Calculated properties

Crystal  Symmetry  System  Functional  Remark  Highest Γ-point phonon frequency [cm^-1]  observed
tetragonal Br₅Fr₂MoO  No. 107  on the lattice of Fr2MoOCl5  hybrid DFT (HSE06)  without LO-TO splitting  1015  -
tetragonal HfRu₂Sb₂  No. 139  -  PET-MAD-S 1.6 (machine-learned potential)  without LO-TO splitting  288  -
orthorhombic Al₂GaSb₃  No. 21  -  DFT-PBEsol  without LO-TO splitting  328  -
hexagonal Mg₅Sr  No. 191  -  hybrid DFT (HSE06)  without LO-TO splitting  278  -
tetragonal Mo₃TaW₂  No. 99  -  hybrid DFT (HSE06)  without LO-TO splitting  285  -
Rb2AuH5  I4mm  +3.6% biaxial strain in the (001) plane  DFT-PBEsol  without LO-TO splitting  2026  -
tetragonal Ru₃Sc₂Ta  No. 123  -  hybrid DFT (HSE06)  without LO-TO splitting  324  -
rhombohedral Be₂Hg₂Te₇Zn₃  No. 160  -  DFT-PBEsol  without LO-TO splitting  467  -
PdAuIn2  P-3m1  -3% biaxial strain in the (0001) plane  hybrid DFT (HSE06)  without LO-TO splitting  161  -
tetragonal BiO₅Ta  No. 85  -  DFT (r2SCAN)  without LO-TO splitting  797  -
tetragonal CuP₂Si  No. 122  -  DFT (r2SCAN)  without LO-TO splitting  466  -
trigonal InN₆Sc₅  No. 164  -  PET-OMAD-S (machine-learned potential)  without LO-TO splitting  643  -
cubic AgBiMg  No. 216  at 3 GPa  PET-OMAD-S (machine-learned potential)  without LO-TO splitting  178  -
zinc-blende CSi  -  +1.5% shear strain between [110] and [001]  DFT (r2SCAN)  without LO-TO splitting  808  unstrained CSi (3C (zinc blende), F-43m): highest zone-centre phonon 797.5 cm⁻¹ (292 K, FTIR reflectance)
GaAl2B2Sb5  R3m  -1.5% uniaxial strain along [0001]  DFT-PBEsol  without LO-TO splitting  577  -
tetragonal AlAsIn₂P₂  No. 119  -  DFT-PBEsol  without LO-TO splitting  395  -